monoclinic AgAlCl4 in C2/m, #12, atomically thin sheet, layer count 1 by PET-OMat-S+D3(BJ) (machine-learned potential) => enthalpy of formation -1.32 eV/atom
fluorite-type CoSi2 in Fm-3m, (110) surface, 3.8 Å film by PBEsol => surface energy γ 1.87 J m⁻²
monoclinic ordered W0.6Mo0.4 in C2/m, #12, (001) surface, thickness t = 5.0 Å by PBEsol => D(E) averaged from about 0.2 eV below to about 0.2 eV above EF 0.972 states/eV per atom
hexagonal Ru3Ga in P6_3/mmc, #194, Si_Ga center, substituted fraction x = 1/6 by PBE => D(E) averaged from about 0.4 eV below to about 0.4 eV above EF 1.308 states/eV per atom, spin polarisation near the Fermi level 1.80 %, net magnetic moment of the simulation cell (spin only) 3.29 μB, highest spin moment of any atom 0.225 μB
orthorhombic Nb2O5 in Pmmn, #59 by MACE-MPA-0 (machine-learned potential) => volume 14.7 Å³ per atom; vs lab value: Nb2O5 (C2/c): volume = 11.91 Å³/atom (diffraction)
trigonal Lu3ScOs8 in P3m1, #156 by PET-OMat-S (machine-learned potential) => bulk modulus B 220 GPa
SnPtS4, atomically thin sheet by PBE => ionization potential (IP) 6.04 eV
CoFe in Cmmm, (100) surface, 9.7 Å film by PBEsol => calculated bandgap energy 0.00 eV; vs lab value: bulk CoFe (phase not stated): band gap = 0 eV (metallic, no gap)
rhombohedral WSSe in R3m, #160, atomically thin sheet, 2 ML by PBE (remark: doubtful) => CBM depth below vacuum 4.73 eV
trigonal IrCo3Ni2 in P-3m1, #164, (10-10) surface, thickness t = 8.8 Å by PBEsol => surface energy γ 2.60 J m⁻²
trigonal K2Pb2PSb in P3m1, #156, Ge_P center, substituted fraction x = 1/4 by PBEsol+D3(BJ) => calculated HOMO-LUMO energy gap ΔEHL 0.000 eV
orthorhombic HfZr2N3 in Immm, #71, (001) surface, thickness t = 19.3 Å by PBEsol => surface energy γ 2.83 J m⁻²
L12 FeNi3 in Pm-3m, #221, (111) surface, thickness t = 8.1 Å by r2SCAN (remark: doubtful: it includes the strain energy of another functional's geometry) => surface energy γ 2.26 J m⁻²
tetragonal NiCuAl2 in P4/mmm, #123, (110) surface, thickness t = 8.3 Å by LDA => D(E) averaged from about 0.2 eV below to about 0.2 eV above EF 0.353 states/eV per atom
B2 CoGa in Pm-3m, #221, Ru_Ga center, substituted fraction x = 1/16 by SevenNet-0 (machine-learned potential) => ΔE_sub 0.97 eV
trigonal ordered In0.5Al0.5N in P3m1, #156, neutral Va_In center, 36-site supercell by PBEsol => mean radial displacement of the defect's first coordination shell (positive outward) 0.050 Å, maximum host-atom displacement 0.183 Å
β-SbO2 in C2/c, (001) surface, 11.7 Å film by r2SCAN => avg. NN distance rNN 1.998 Å, slab thickness d between the centres of the outermost atoms 10.90 Å, shortest interatomic distance d_min 1.945 Å
rhombohedral ordered InSe0.5S0.5 in R3m, #160, atomically thin sheet, layer count 1 by BLYP+D3 => enthalpy of formation -0.61 eV/atom
orthorhombic Sc2AlN3 in Immm, #71 by PBEsol => bulk modulus B 222 GPa
hexagonal ordered Ge0.75Si0.25 in P-6m2, #187 by r2SCAN => unit-cell edge length a 3.951 Å, lattice constant c 13.04 Å
B2 YCu, (110) surface, thickness t = 14.7 Å by PBE => avg. NN distance rNN 2.890 Å, slab thickness d between the centres of the outermost atoms 12.42 Å, shortest interatomic distance d_min 2.840 Å
trigonal BiAlS3 in P3m1, #156 by LDA => volume 23.0 Å³ per atom
monoclinic NiCu4 in C2/m, #12 by EAM (force field) (remark: without LO-TO splitting) => highest Γ-point phonon frequency 252 cm-1
sanmartinite (ZnWO4), (001) surface, thickness t = 7.4 Å by PBEsol => surface energy γ 1.17 J m⁻²
ZrWC in P3m1, Mn substituting for Zr, 1 in 9 by PBE => ΔE_sub 1.43 eV
fcc Hf, neutral H_i center, 27-site supercell by LDA => D(E) averaged from about 0.4 eV below to about 0.4 eV above EF 1.354 states/eV per atom
orthorhombic ordered WGe0.5Si1.5 in Amm2, #38 by PBE (remark: doubtful: it includes the strain energy of another functional's geometry) => enthalpy of formation -0.21 eV/atom
monoclinic ZrSnS4 in P2/m, #10 by PBE+D3(BJ) => unit-cell edge length a 5.705 Å, lattice parameter b 3.639 Å, lattice constant c 6.404 Å, crystal density 4.227 g/cm³, avg. NN distance rNN 2.555 Å, angle between the a and c axes of the conventional cell 91.96 deg
triclinic PdPtSe2S2 in P-1, #2 by PBEsol => reciprocal of the direction-averaged inverse hole effective mass 0.668 m0, mixing energy relative to PdSeS and PtSeS in the P21/c structure 0.902 meV/atom
trigonal Sn2PbS3 in P-3m1, #164, (10-10) surface, thickness t = 3.6 Å by PBEsol => ionization potential (IP) 4.44 eV
orthorhombic Sc2InAlN4 in Pmmm, #47, neutral Va_In center, 32 atoms per supercell, pure elements as reference by revPBE (remark: doubtful: it includes the strain energy of another functional's geometry) => formation energy E_f 2.96 eV
matlockite-type BaFCl, (100) surface, thickness t = 10.9 Å by PBE0@PBE => CBM depth below vacuum 0.65 eV